We ran PBEsol on trigonal GaIn2As3 in P3m1 and found that its volume is 26.4 Å³ per atom. We ran PBEsol+D3(BJ) on α-lithium gallate in R-3m and found that its volume is 8.8 Å³ per atom. When LiGaO2 (Pna21) is measured, the volume is 10.75 Å³/atom (diffraction). We ran PBEsol on orthorhombic ZnMgH2F2 in Cmmm and found that its lowest optical phonon at the zone centre (negative if imaginary) is -558.2 cm⁻¹. We ran PBE on FeCoPd2 in I-4m2 and found that its net magnetic moment is 1.35 μB per atom. When cubic In4As3N in P-43m is calculated with PBE, the density is 5.684 g/cm³, the mean distance to the nearest neighbour is 2.419 Å, the lattice constant a is 5.886 Å and the mean distance from the As site to its 4 nearest neighbours is 2.650 Å. We ran PET-OMat-S (machine-learned potential) on InSbPAs in Pmm2 (remark: doubtful: it relaxed to a cell whose proportions differ from the given one's by over 8%; without LO-TO splitting) and found that its highest zone-center phonon frequency is 238 cm⁻¹. When cubic lithium chloride (LiCl) in Fm-3m (at 3 GPa) is calculated with GW (G0W0 from LDA), the calculated smallest direct gap is 9.579 eV. Experimentally, LiCl (rock salt, Fm-3m) at ambient pressure has a band gap of 9.4 eV (mostly low-temperature values). We ran PBE+D3(BJ) on TaMoSe4 in P-3m1 (+0.75% biaxial strain in the (0001) plane) and found that its energy relative to the unstrained cell is 1.372 meV/atom and its mean in-plane stress, positive in tension is 1.555 GPa. We ran LDA on wurtzite indium antimonide (-1.5% biaxial strain in the (0001) plane, other dimensions held) and found that its energy relative to the unstrained cell is 5.546 meV/atom and its mean in-plane stress, positive in tension is -1.815 GPa. When Li in Im-3m is calculated with PBE, the density of states within about 0.2 eV of the Fermi level is 0.481 states/eV per atom, the mean Fermi velocity is 8.380 10⁵ m/s, the shear modulus (Hill average) is 4.34 GPa, the Young's modulus (Hill average) is 11.80 GPa, the elastic constant C11 is 15.04 GPa and the elastic constant C12 is 13.51 GPa. Experimentally, it has a shear modulus of 4 GPa (298 K, Hill average of elastic constants measured by nanoindentation), a Young's modulus of 11.7 GPa (bcc), a C11 of 13.1 GPa (A2, single crystal, 298 K, adiabatic) and a C12 of 11.44 GPa (bcc, single crystal, 298 K). We ran PBEsol on tetragonal manganese distannide (MnSn2) in I4/mcm (-2.25% biaxial strain in the (100) plane) and found that its lattice constant c is 5.200 Å, its density is 8.952 g/cm³, its mean distance to the nearest neighbour is 2.685 Å, its shortest distance from Sn to its first shell of neighbours is 2.728 Å, its longest distance from Sn to its first shell of neighbours is 3.466 Å and its strain normal to the (100) plane is 1.121 %. Experimentally, unstrained MnSn2 (CuAl2 type, I4/mcm) has a = 6.66, c = 5.44 Å (X-ray diffraction). When orthorhombic Ga2PAs in Pmc21 (+3.6% uniaxial strain along [010]) is calculated with PBE, the energy relative to the unstrained cell is 9.953 meV/atom and the uniaxial stress, positive in tension is 4.077 GPa. We ran r2SCAN on trigonal ZnCdMgTe3 in P3m1 and found that its calculated smallest direct gap is 1.538 eV. We ran PET-OMAD-S (machine-learned potential) on tetragonal Ga3As2Bi in I-4m2 (on the lattice of Ga3P2Bi) and found that its elastic constant C44 is 36.39 GPa, its Poisson's ratio (Hill average) is 0.341, its longitudinal speed of sound in a polycrystal is 4.170 km/s, its transverse speed of sound in a polycrystal is 2.046 km/s and its elastic Debye temperature is 239.1 K. We ran r2SCAN on monoclinic Sc2YLaO6 in Cm (+2.25% uniaxial strain along [100]) and found that its mean electron effective mass is 1.45 electron masses. We ran PBEsol on monoclinic WNb2ZrN4 in Cm and found that its density of states within about 0.2 eV of the Fermi level is 0.279 states/eV per atom. When Ni2Cu3 in R-3m (+3% uniaxial strain along [0001]) is calculated with r2SCAN (remark: doubtful), the net magnetic moment is 0.14 μB per atom. When orthorhombic PbCrO4 in Cmmm (+1% biaxial strain in the (001) plane) is calculated with PBEsol, the longest distance from Pb to its first shell of neighbours is 2.234 Å and the strain normal to the (001) plane is -0.723 %. We ran PBE+D3(BJ) on CdHgBr4 in P-4m2 and found that its mean electronic relative permittivity is 4.313. When TiPtSi in F-43m is calculated with PBEsol, the formation energy is -0.99 eV per atom. We ran SevenNet-l3i5 (machine-learned potential) on Rb4AgFeF8 in C2/m (remark: not the ground state; without LO-TO splitting) and found that its highest zone-center phonon frequency is 485 cm⁻¹. We ran WC on δ-tungsten mononitride (+2% biaxial strain in the (0001) plane) and found that its volume is 10.5 Å³ per atom. When unstrained WN (P-6m2) is measured, the volume is 10.23 Å³/atom (diffraction). We ran r2SCAN on a 2D form of SnBrI and found that its hole mass (harmonic mean over directions) is 1.084 m_e. When trigonal GaInAs2 in P3m1 (+1.6% biaxial strain in the (0001) plane) is calculated with PBE0, the calculated smallest direct gap is 0.412 eV. In experiments on unstrained Ga0.5In0.5As (alloy, F-43m), the band gap is 0.81 eV. When monoclinic GeHfO4 in P21/c is calculated with PBE, the bulk modulus is 204 GPa. In the lab, GeHfO4 (I41/a) shows a bulk modulus of 242 GPa. We ran r2SCAN on tetragonal zirconium germanate (ZrGeO4) in P-4m2 and found that its calculated smallest direct gap is 1.455 eV. When tetragonal Bi2MnY in I4/mmm (+3% biaxial strain in the (100) plane) is calculated with PBE, the density of states within about 0.2 eV of the Fermi level is 0.523 states/eV per atom, the spin polarisation near the Fermi level is -49.37 %, the largest spin moment on one atom is 3.890 μB, the energy relative to the unstrained cell is 11.34 meV/atom and the mean in-plane stress, positive in tension is 2.365 GPa. When CuAu-ordered GaInSb2 is calculated with AM05, the bulk modulus is 44 GPa. When monoclinic SnGe3O8 in C2 is calculated with PBEsol, the volume is 15.2 Å³ per atom. When tetragonal TeMoO6 in P4mm (on the lattice of WMoO6) is calculated with PBE (remark: without LO-TO splitting), the highest zone-center phonon frequency is 936 cm⁻¹. When L12 AuNi3 is calculated with PET-OMat-S (machine-learned potential), the formation energy is 0.08 eV per atom. When orthorhombic barium peroxide (BaO2) in Pnma (at 1.5 GPa) is calculated with PBE (remark: doubtful), the mean electron effective mass is 2.15 electron masses.